Within BEEF-vdW, Mg2 Pt1 Sr1 (Cmcm) (remark: doubtful: the k-mesh, or the interpolation on it, may be too coarse) is found to have a near-Fermi-level density of states (DOS, window half-width ≈ 0.2 eV) of 0.583 states/eV per atom.
Within PBEsol, ZnSiO3 (R-3c) (remark: without LO-TO splitting) is found to have a top zone-centre optical mode of 817 cm-1.
Within r²SCAN, Ag1 Ni2 Sb1 (P4/mmm) is found to have a volume of 14.6 Å³ per atom.
W2Re3S6Se4 (Cm) was studied in HLE17, where its near-Fermi-level density of states (DOS, window half-width ≈ 0.4 eV) equals 0.408 states/eV per atom.
Within PBEsol, Co2 Ge3 Pt5 Si1 (P3m1) is found to have an E_f of -0.26 eV atom⁻¹.
FeNi6Ge (P4/mmm) was studied in PBEsol, where its E_f equals -0.19 eV atom⁻¹.
Within MACE-MPA-0 (machine-learned potential), Cu1 Ga1 Hg2 S1 Se3 (P1) is found to have a volume of 25.6 Å³ per atom.
Cd1 I3 Na1 (R-3) was studied in HSE06, where its calculated direct gap E_g,dir equals 3.410 eV.
Co1 Cr1 O6 Y2 (R-3) was studied in r²SCAN, where its calculated bandgap energy equals 0.00 eV.
Within HSE06+D3, Hf1 S5 Te1 Zr2 (P1) (+2% biaxial strain parallel to (001)) is found to have a volume of 25.7 Å³ per atom.
Al4 Co1 Fe1 O8 (F-43m) was studied in PBEsol (remark: not the ground state), where its bulk elastic modulus equals 204 GPa.
Rh4Ni2Pd3 (Immm) was studied in PBEsol, where its magnetic moment equals 0.45 Bohr magnetons per atom.
Within r2SCAN+D4, oxammite (C2H10N2O5) (+1.6% biaxial strain parallel to (100)) is found to have a calculated bandgap energy of 3.81 eV.
SrLa2SnO6 (R3) was studied in PBEsol, where its volume equals 15.6 Å³ per atom.
Cd3S2Te (Cm) (+4.5% biaxial strain in the (001) plane) was studied in HSE06 (remark: doubtful: two programs disagree under PBEsol), where its E_strain equals 29.61 meV/atom.
Within rMS-RPBEl, FeCo2Al (P4/mmm) (on the lattice of FeCo2Sn) is found to have a near-Fermi-level density of states (DOS, window half-width ≈ 0.2 eV) of 0.419 states/eV per atom, a Fermi-surface average of v_F of 3.439 10⁵ m/s, a degree of spin polarisation around E_F of -1.48 % and a maximum atom-resolved spin moment of 2.894 μB. In the lab, CoFe0.5Al0.5 (Pm-3m) shows an ordered moment of 2.68 μB (film, 10 nm, for Fe, 300 K, XMCD sum rules).
Within HSEsol, Ga1 In3 N3 Sb1 (P3m1) (fixed In3AlN3Sb cell) is found to have a near-Fermi-level density of states (DOS, window half-width ≈ 0.2 eV) of 0.136 states/eV per atom.
Nb5CrMn6 (Immm) was studied in MACE-MPA-0 (machine-learned potential) (remark: without LO-TO splitting), where its top zone-centre optical mode equals 263 cm-1.
Within PBEsol, AgAlSe2 (silver aluminium selenide) (P-4m2) (remark: doubtful: it relaxed to a cell whose proportions differ from the given one's by over 8%) is found to have a volume of 24.1 Å³ per atom. Measurements on AgAlSe2 (I-42d) find a volume of 23.83 Å³/atom (diffraction).
Within MACE-MPA-0 (machine-learned potential), Pu2O3 (P-3m1) (+3.6% uniaxial strain along [11-20]) is found to have an E_strain of 4.789 meV/atom and a uniaxial tensile stress (negative in compression) of 2.937 GPa.
Ag1 As2 Au1 Eu2 (P-6m2) was studied in MACE-MPA-0 (machine-learned potential), where its volume equals 24.2 Å³ per atom.
Within SevenNet-0 (machine-learned potential), F6 Pb1 Re1 (R-3m) is found to have an elastic tensor component C11 of 73.89 GPa, an elastic tensor component C12 of 78.68 GPa, an elastic tensor component C13 of 42.70 GPa, an elastic tensor component C33 of 74.93 GPa and an elastic tensor component C44 of 4.97 GPa.
Within LDA, an atomically thin sheet of B2 N1 P1 is found to have a valence band maximum below the vacuum level of 5.67 eV.
Within LDA, BeCl2 (beryllium chloride) (Ibam) (fixed BeBr2 cell) is found to have a hole effective mass (harmonic mean over directions) of 3.657 m0.